DFT results

r²SCAN predicts that NaAlSnTeSe3 (P1, No. 1) has an average ε∞ of 5.451 and a n∞ (orientational average) of 2.335. rev-vdW-DF2 predicts that B11 TiAu (P4/nmm, No. 129) has a frequency of the lowest Γ-point optical mode (negative values denote imaginary frequencies) of 104.2 cm^-1. LC-ωPBE predicts that cubic TiS2 has a calculated direct band gap of 4.368 eV. r²SCAN gives BeO (P4_2/mnm, No. 136) (biaxial ε∥ = +1.2%, (001) plane) a calculated energy band gap of 7.9 eV. Experiment gives unstrained BeO (P63mc) a band gap of 10.59 eV (ground-state structure, not zinc-blende). SevenNet-l3i5 (machine-learned potential) gives Pb3CdTe2S2 (Pmmm) a V/N of 30 Å3/atom. HSE06 gives chalcopyrite AgInTe2 (pressurized to 2 GPa) a calculated direct band gap of 1.086 eV. Measurements on AgInTe2 (I-42d) at ambient pressure find a smallest direct gap of 1.12 eV (300 K, absorption). SevenNet-l3i5 (machine-learned potential) predicts that CaZrPbO5 (P-1, No. 2) has a V/N of 15 Å3/atom. MACE-MPA-0 (machine-learned potential) gives Li5PTe (P4/mmm) a K0 of 40 GPa. HSE06 gives LiHS (Ama2, No. 40) a formation enthalpy of -0.9 eV atom⁻¹. As measured, LiHS (phase not stated) has a formation enthalpy of -60.1 kcal/mol (298 K). HSE06 predicts that LaCoNiAs2 (I-4m2, No. 119) (remark: doubtful) has a formation enthalpy of -0.9 eV atom⁻¹. EAM (force field) gives TiNiCu2 (P4/nmm) (remark: doubtful: it relaxed to a cell whose proportions differ from the given one's by over 8%) a V/N of 13 Å3/atom. MACE-MPA-0 (machine-learned potential) predicts that MgZr2Ti (P4/mmm, No. 123) (remark: without LO-TO splitting) has an ω_max(Γ) of 223 cm^-1. HSE06 predicts that Mg2HfTiN4 (P2/m) (+1.5% uniaxial strain along [001], other dimensions held) has a nearest-neighbor distance averaged over all atoms of 2.153 Å, a min. Mg–1NN distance of 2.220 Å and a first-shell Mg bond distance (max.) of 2.288 Å. PBEsol predicts that Gd2Co2Si5Ge (Amm2, No. 38) has a total magnetic moment per atom of 1.4 μB/atom. PET-OMat-S (machine-learned potential) predicts that SrHSCl (P63mc) has a V/N of 29 Å3/atom. PBEsol predicts that La2Ru2GeSi (P4mm, No. 99) has an average DOS within approximately ±0.2 eV of the Fermi level of 0.755 states/eV per atom, a Voigt–Reuss–Hill shear modulus of 39.68 GPa, a Hill Young's modulus EH of 102.0 GPa, a stiffness matrix element C11 of 180.8 GPa, a stiffness matrix element C12 of 76.69 GPa and a stiffness matrix element C13 of 40.81 GPa. PBEsol gives KSrCO3F (P-6m2) a formation enthalpy of -2.5 eV atom⁻¹. r²SCAN predicts that Cs4PI (R-3m, No. 166) has a formation enthalpy of -0.8 eV atom⁻¹. HSE06+D3(BJ) predicts that trigonal Se (P3121) has a calculated direct band gap of 1.697 eV. Experimentally, Se (P3121) has a smallest direct gap of 1.95 eV (at an unstated temperature). rev-vdW-DF2 gives HfSnS4 (C2/m, No. 12) a K0 of 39 GPa. vdW-DF2 gives CoPt8 (I4/mmm, No. 139) an average DOS within approximately ±0.2 eV of the Fermi level of 1.460 states/eV per atom, a degree of spin polarisation around EF of -23.74 % and a maximum atom-resolved spin moment of 2.095 Bohr magnetons. PBEsol predicts that HfTiNbN3 (I4mm) has an average DOS within approximately ±0.2 eV of the Fermi level of 0.393 states/eV per atom, a Voigt–Reuss–Hill shear modulus of 156.8 GPa, a Hill Young's modulus EH of 397.0 GPa, a stiffness matrix element C11 of 511.6 GPa, a stiffness matrix element C12 of 277.7 GPa and a stiffness matrix element C13 of 118.4 GPa. HISS+SOC gives Ga3Al3B2P8 (R3m, No. 160) a calculated direct band gap of 1.842 eV. SevenNet-l3i5 (machine-learned potential) gives Zr2PdIn (P4/mmm) a frequency of the lowest Γ-point optical mode (negative values denote imaginary frequencies) of 60.51 cm^-1.